Calculated properties

marcasite-type RuP2 (Pnnm) by DFT-PBE => calculated minimum direct band gap 0.957 eV
Hf3O8Sn (P-4m2) by DFT-PBE => calculated minimum direct band gap 2.627 eV
potassium tetrafluoroindate (I-4m2) by GW (G₀W₀@PBE) => calculated minimum direct band gap 7.562 eV
Ca2CdSnF8 (P4mm) by HSE06@PBE => calculated minimum direct band gap 4.598 eV
La2NiO6Zn (R-3), +1.5% [0001] uniaxial strain by DFT-PBEsol => calculated minimum direct band gap 0.979 eV
w-boron nitride (P63mc), [1-100]–[11-20] shear strain: +3.38% by GW (G₀W₀@PBE) => calculated minimum direct band gap 9.947 eV [observed: BN (hexagonal (layered), P63/mmc): smallest direct gap 6.42 eV (film, 300 K, photocurrent excitation spectroscopy)]
O6Sn5 (P21/c), +2% [001] uniaxial strain by PBE+D3(BJ) => calculated minimum direct band gap 1.640 eV
MoTe4W (P-6m2) by PBE0 => calculated minimum direct band gap 2.064 eV
BeO (Fm-3m) by PBE0 => calculated minimum direct band gap 11.08 eV [observed: BeO (wurtzite, P63mc): band gap 10.6 eV]
Sb2SeTe2, sheet, +0.5% biaxial strain in its plane by DFT-PBE (remark: doubtful) => calculated minimum direct band gap 0.976 eV
Ge2CO6 (C222), on the lattice of Si2CO6 by PBE0@PBE => calculated minimum direct band gap 6.948 eV
Bi2Te3 (R-3m), +1% biaxial strain in the (0001) plane by DFT-r2SCAN => calculated minimum direct band gap 0.382 eV [observed: unstrained Bi2Te3 (R-3m): smallest direct gap 0.18 eV]
SrBaHf2O6 (P4/mmm), +1.6% biaxial strain in the (110) plane, other dimensions held by optB88-vdW => calculated minimum direct band gap 3.743 eV
N8Si3Zr3 (R3), cell parameters taken from Ge3Si3N8 by HSE06@PBE => calculated minimum direct band gap 2.924 eV
Na6LiAgS4 (C2/m) by HSE06@PBE => calculated minimum direct band gap 3.596 eV
cubic boron arsenide (F-43m) by DFT-HSE06 => calculated minimum direct band gap 4.099 eV [observed: smallest direct gap 4.12 eV (zinc blende, 300 K, spectroscopic ellipsometry)]
Mg2SSe (P3m1), at 4 gigapascals by DFT-PBE => calculated minimum direct band gap 3.067 eV
magnesium arsenide (Pn-3m), (001)-plane biaxial strain: +0.8% by PBE0 => calculated minimum direct band gap 2.178 eV [observed: unstrained Mg3As2 (cubic, Ia-3): band gap 2.6 eV]
tetragonal perovskite barium titanate by B3LYP => calculated minimum direct band gap 4.046 eV [observed: smallest direct gap 3.05 eV (298 K, optical absorption)]
titanium dioxide (P42/nmc), cell parameters taken from ZrO2 by GW (G₀W₀@PBE) => calculated minimum direct band gap 3.111 eV [observed: unstrained TiO2 (anatase, I41/amd): smallest direct gap 3.98 eV (experiment quoted from earlier work)]
barium sulfide (P63/mmc), wurtzite input cell by DFT-PBE => calculated minimum direct band gap 2.637 eV [observed: BaS (phase not stated): smallest direct gap 3.94 eV (2 K, at X)]
Pb3ZnS3Se (Pm) by PBE0 => calculated minimum direct band gap 2.867 eV
FeLiN (P63mc), -0.75% [0001] uniaxial strain by vdW-DF-C09 (remark: doubtful: the gap is so narrow that the bands may be crossed or inverted) => calculated minimum direct band gap 0.571 eV
AlN2Sc (P4/mmm), at 9 gigapascals by GLLB-SC => calculated minimum direct band gap 2.218 eV